Q: What does HSE give for yttrium platinum iodide (Y₆PtI₁₀) [P1̄, triclinic]?
A: The theoretical band gap is 1.09 eV.

Task: estimate the r²SCAN+rVV10 result for La6Ge2I7 [C2/m].
Answer: theoretical band gap 0.00 eV

Q: What does r²SCAN give for layered Li₂MnO₃?
A: The theoretical band gap is 2.76 eV.
In experiments on Li2MnO3 (C2/m), the band gap is 2.17 eV (powder, diffuse reflectance).

Task: estimate the HSE result for Rb3GeS3 [C2/m].
Answer: theoretical band gap 3.08 eV

Task: estimate the HSE result for KBaBi [P63/mmc].
Answer: theoretical band gap 0.36 eV

Q: What does r²SCAN give for V2O3(SO4)2 [P21/c]?
A: The theoretical band gap is 2.51 eV.

Q: What does r²SCAN+rVV10 give for GaGeTe [R-3m]?
A: The theoretical band gap is 0.53 eV.

Q: What does HSE give for KTeS [I-42d]?
A: The theoretical band gap is 1.60 eV.

Task: estimate the r²SCAN result for thorium hafnium boride (ThHf₂B₆) [P6/mmm, hexagonal].
Answer: theoretical band gap 0.00 eV

Q: What does G0W0 with spin-orbit coupling give for CsSrAs [Pnma]?
A: The theoretical band gap is 2.64 eV.

Q: What does r²SCAN+rVV10 give for PtInGa [F-43m]?
A: The theoretical band gap is 0.00 eV.

Task: estimate the HSE result for thallium mercury bromide (Tl₂HgBr₄) [P4/mmm, tetragonal].
Answer: theoretical band gap 2.48 eV

Task: estimate the DD-r²SCANH with spin-orbit coupling result for TlCl [I41/amd].
Answer: theoretical band gap 3.50 eV
In experiments on TlCl (Pm-3m), the band gap is 3.22 eV (indirect).

Q: What does r²SCAN+rVV10 give for Ba2N [R-3m]?
A: The theoretical band gap is 0.00 eV.
Measurements on it find a band gap of 0 eV (metallic, no gap).

Q: What does HSE give for sodium lead antimonide (NaPbSb) [P6₃mc, hexagonal]?
A: The theoretical band gap is 0.00 eV.

Task: estimate the HSE result for AlBr3 [C2/m].
Answer: theoretical band gap 4.77 eV

Q: What does r²SCAN give for the Ni-Zn compound NiZn [Cmmm, orthorhombic]?
A: The theoretical band gap is 0.00 eV.

Task: estimate the HSE result for ZnIn2S4 [P3m1].
Answer: theoretical band gap 1.07 eV
As measured, ZnIn2S4 (phase not stated) has a band gap of 2.4 eV.

Task: estimate the r²SCAN+rVV10 result for TiO(SeO₄) [P2₁/c, monoclinic].
Answer: theoretical band gap 3.37 eV

Q: What does r²SCAN+rVV10 give for calcium hafnium nitride (Ca₄Hf₅N₈) [P3̄m1, trigonal]?
A: The theoretical band gap is 0.00 eV.

Task: estimate the QSGW result for LiBr₃·2H₂O [P2/m, monoclinic].
Answer: theoretical band gap 5.20 eV

Q: What does DD-r²SCANH with spin-orbit coupling give for bismuth oxide (Bi₄O₇) [P1̄, triclinic]?
A: The theoretical band gap is 2.48 eV.
Experimentally, Bi4O7 (P-1) has a band gap of 1.89 eV (optical gap quoted from earlier work).

Q: What does BEEF-vdW give for rubidium sodium hydride (RbNaH₃) [Pm3̄m, cubic]?
A: The theoretical band gap is 0.00 eV.

Task: estimate the HSE result for β-SnS [Cmcm].
Answer: theoretical band gap 0.56 eV
Experiment gives SnS (orthorhombic (GeS-type, Pnma)) a band gap of 1.09 eV (single crystal, 300 K, optical absorption).